{"compound": "β-gallium(II) sulfide", "space_group": "P6₃/mmc", "system": "2D form, 3L", "method": "PBE0@PBE", "electron affinity [eV]": 3.38}
{"compound": "rhombohedral BiI3", "space_group": "R-3", "system": "sheet, 1 layer", "method": "HSE06@PBE", "electron affinity [eV]": 3.67}
{"compound": "BYNO (Ba₂YNbO₆)", "space_group": "Fm3̄m", "system": "(110) surface, 11.9 Å thick film", "method": "PW91", "electron affinity [eV]": 2.08}
{"compound": "Cd₂HgS₂Te(112̄0) slab", "space_group": "P3m1", "system": "6.4 Å thick film", "method": "HSE03", "electron affinity [eV]": 3.89}
{"compound": "Hf₂ZrPtS₈", "system": "2D form", "method": "hybrid DFT (HSE06)", "electron affinity [eV]": 5.06}
{"compound": "ordered Ga₀.₇₅Al₀.₂₅N(112̄0) slab", "space_group": "P3m1", "system": "6.4 Å thick film", "method": "HSE06@PBE", "electron affinity [eV]": 3.59}
{"compound": "Na2ZnSnO4", "space_group": "C2/m", "system": "(010) surface, 7.9 Å film", "method": "DFT (PBEsol)", "electron affinity [eV]": 3.81}
{"compound": "MoSTe", "space_group": "Cm", "system": "2D form, 2L", "method": "DFT (r2SCAN)", "electron affinity [eV]": 4.04}
{"compound": "InGaAlSb₃(112̄0) slab", "space_group": "P3m1", "system": "8.9 Å thick film", "method": "DFT (LDA)", "electron affinity [eV]": 4.20}
{"compound": "2H delafossite copper indium oxide(112̄0) slab", "system": "6.6 Å thick film", "method": "r²SCAN+D3(BJ)", "electron affinity [eV]": 4.15}
{"compound": "rock-salt PbTe", "space_group": "Fm-3m", "system": "(110) surface, 11.4 Å film", "method": "DFT (r2SCAN)", "electron affinity [eV]": 4.18, "measured": "PbTe (Fm-3m): electron affinity 4.6 eV (photoemission)"}
{"compound": "4H-cadmium iodide", "system": "2D form, 3L", "method": "HSE06@PBE", "electron affinity [eV]": 3.71}
{"compound": "gallium selenide (GaSe)", "system": "neutral Vac_{Se} center in a sheet, in-plane strain ε_xx = ε_yy = +2%, 36 atoms per cell", "method": "DFT (PBEsol)", "electron affinity [eV]": 4.71}
{"compound": "ordered SnS₀.₂Se₀.₈(112̄0) slab", "space_group": "R3̄m", "system": "4.2 Å thick film", "method": "DFT (PBE)", "electron affinity [eV]": 3.57}
{"compound": "Bi₅SbTe₉", "system": "2D form", "method": "PBEsol+D3", "electron affinity [eV]": 4.56}
{"compound": "Bi2Te3", "space_group": "R-3m", "system": "sheet, 1 layer", "method": "PBE+D3(BJ)", "electron affinity [eV]": 4.31, "measured": "Bi2Te3 (R-3m): electron affinity 5.2 eV"}